PBE gives NbO8Si2Y (space group I-4) (-2.4% biaxial strain in the (001) plane) a volume of 10.0 Å³/atom.
r²SCAN gives RhSc (space group Pm-3m) (on the lattice of YRh) a bulk modulus of 59 GPa.
PBEsol predicts that orthorhombic La2O5Ti (-2% biaxial strain in the (010) plane) has a volume of 14.8 Å³/atom. Experiment gives unstrained La2O5Ti (Pnma) a volume of 15.32 Å³/atom (diffraction).
PBEsol predicts that AuCuSn8 (space group C222) (remark: doubtful: it includes the strain energy of another functional's geometry) has a formation energy of -0.06 eV/atom.
LDA gives ordered Ge0.125Si0.875 (space group P-4m2) (remark: without LO-TO splitting) a highest zone-center phonon frequency of 511 cm-1.
PBEsol gives Ni2Ta (space group I4/mmm) (at 3 GPa) a volume of 12.6 Å³/atom. In experiments on Ni2Ta (I4/mmm) at ambient pressure, the volume is 13.11 Å³/atom (diffraction).
PBEsol predicts that cubic Ag2O (space group Pn-3m) has a lattice constant a of 4.704 Å, a density of 7.394 g/cm³, a mean distance to the nearest neighbour of 2.037 Å, a shortest distance from O to its first shell of neighbours of 2.037 Å and a longest distance from O to its first shell of neighbours of 2.037 Å. Experiment gives it a = 4.734 Å (cuprite type) and a density of 7.143 g/cm³.
MS2 predicts that IrCu2Al6 (space group I4/mmm) (at 3 GPa) has a calculated band gap of 0.00 eV.
PBEsol gives AsPZn3 (space group Cmme) a density of states within about 0.2 eV of the Fermi level of 0.194 states/eV per atom.
LDA gives PdCl2 (space group Pnnm) (on the lattice of CrCl2) a density of states within about 0.4 eV of the Fermi level of 0.470 states/eV per atom.
MACE-MPA-0 (machine-learned potential) predicts that HfO8SnZr2 (space group P-4m2) has a volume of 11.7 Å³/atom.
PBE gives VMo3P4 (space group Pmm2) (+3% uniaxial strain along [001]) a volume of 14.5 Å³/atom.
TASK predicts that Br3CsGe (space group Pm-3m) (on the lattice of CsSnBr3) has a calculated smallest direct gap of 1.779 eV.
HSE06@PBE predicts that Tl2ClBr (space group Fd-3m) has a calculated band gap of 2.61 eV.
PET-OMAD-S (machine-learned potential) predicts that C3NZr4 (space group R-3m) (-1.5% biaxial strain in the (0001) plane) has an energy relative to the unstrained cell of 7.804 meV/atom and a mean in-plane stress, positive in tension of -6.835 GPa.
PBEsol predicts that ordered In0.75Ga0.25As (space group R3m) has a density of 5.525 g/cm³, a mean distance to the nearest neighbour of 2.564 Å, a lattice constant a of 4.230 Å, a lattice constant c of 41.54 Å and a mean distance from the As site to its 4 nearest neighbours of 2.593 Å.
SevenNet-l3i5 (machine-learned potential) predicts that Cu4Si4SrZr (space group P4mm) has a volume of 15.9 Å³/atom.
PBEsol predicts that Al2GaBAs4 (space group P-42m) (-1.2% biaxial strain in the (001) plane) has an energy relative to the unstrained cell of 2.554 meV/atom and a mean in-plane stress, positive in tension of -1.702 GPa.
r²SCAN gives I2KTl (space group P-3m1) a lowest optical phonon at the zone centre (negative if imaginary) of 37.06 cm⁻¹.
PBE predicts that TaNb2N3 (space group Cm) has a shortest distance from N to its first shell of neighbours of 2.222 Å and a longest distance from N to its first shell of neighbours of 2.247 Å.
PBE predicts that MnPb2Si2Ta (space group C2/m) (remark: doubtful: it includes the strain energy of another functional's geometry) has a formation energy of 0.35 eV/atom.
LDA gives NbSSe (space group P-6m2) (+3% uniaxial strain along [0001], other dimensions held) (remark: doubtful) a density of states within about 0.4 eV of the Fermi level of 0.704 states/eV per atom.
LDA predicts that FeMn2Sb (space group F-43m) (remark: doubtful: it includes the strain energy of another functional's geometry) has a formation energy of 0.13 eV/atom.
MACE-MPA-0 (machine-learned potential) gives BaPbZr2O6 (space group Pmm2) a bulk modulus of 137 GPa.
r2SCAN+rVV10 gives AgK5S3 (space group P-62m) a lowest optical phonon at the zone centre (negative if imaginary) of -30.58 cm⁻¹.
SevenNet-l3i5 (machine-learned potential) predicts that C3Pb3Sn2Ti2 (space group R3m) has a lowest optical phonon at the zone centre (negative if imaginary) of -39.58 cm⁻¹.
PBE predicts that TiMoN2 (space group P-3m1) (+3% uniaxial strain along [1-100]) has a density of states within about 0.2 eV of the Fermi level of 0.331 states/eV per atom, a mean Fermi velocity of 3.280 10⁵ m/s, an energy relative to the unstrained cell of 11.63 meV/atom and a uniaxial stress, positive in tension of 12.38 GPa.
HSE06@PBE gives CdO2Sn (space group P4mm) a calculated smallest direct gap of 1.407 eV.
PBEsol predicts that InAlO3 (space group Cm) has a mean distance from the In site to its first shell of neighbours of 2.140 Å.
PET-MAD-S 1.6 (machine-learned potential) gives As4OsRu (space group P2/m) (+1.5% uniaxial strain along [001]) a lowest optical phonon at the zone centre (negative if imaginary) of 132.0 cm⁻¹.
PBE predicts that berlinite AlO4P (remark: doubtful) has a hole mass (harmonic mean over directions) of 3.891 m_e.
PET-MAD-S 1.6 (machine-learned potential) gives InS (space group Fm-3m) a volume of 22.4 Å³/atom. Experiment gives InS (Pnnm) a volume of 23.29 Å³/atom (diffraction).